palladium by MACE-MPA-0 (machine-learned potential) -> volume 15.5 Å³ per atom; vs measured: volume 14.75 Å³/atom (diffraction)